Computed values

Formula; Space group; Case; Method; Volume [Å³/atom]; lab value
Hf₃ZrTi₂Au₃Cu₃; Cmm2; +1.2% uniaxial strain along [001]; CHGNet 0.3.0 (machine-learned potential); 17.8; -
Ba₂SrH₃O₃Br₃; R3; -; r²SCAN; 21.2; -
VMnCd; I4mm; -; SCAN+rVV10; 14.3; -
ordered BaS₀.₅Se₀.₅; R3̄m; -0.8% uniaxial strain along [0001]; PBEsol; 33.5; -
LuTaO4; I-4m2; -; MACE-MPA-0 (machine-learned potential); 14.5; LuTaO4 (P2/c): volume = 11.92 Å³/atom (diffraction)
ordered In₀.₈Al₀.₂P₀.₈Sb₀.₂; Imm2; -; GFN1-xTB (tight binding); 26.4; -
CaAg₂S₂; I4/mmm; -; MS1; 20.3; -
ZnTe; P6₄22; -; SOGGA; 24.7; ZnTe (F-43m): volume = 28.22 Å³/atom (diffraction)
CsZn₄BiAs₂; P4/mmm; -; mBEEF; 25.4; -
IBr₃Cl₄; Pm; -; rVV10; 32.6; -
TiNb₂V; F4̄3m; -; OFR2; 16.3; -
ZnSb₂Se; R3m; -; PET-OMAD-S+D3(BJ) (machine-learned potential); 26.3; -
Cs₂KIrBr₆; Fm3̄m; -; PET-OMAD-S (machine-learned potential); 34.0; -
Rb₂LiSb; F4̄3m; -; r2SCAN+D3(BJ); 33.1; -
MgZr₃N; Pmmm; at 12 GPa; PBEsol; 16.9; -
BeHgCdO₃; Imm2; -; SevenNet-0 (machine-learned potential); 13.1; -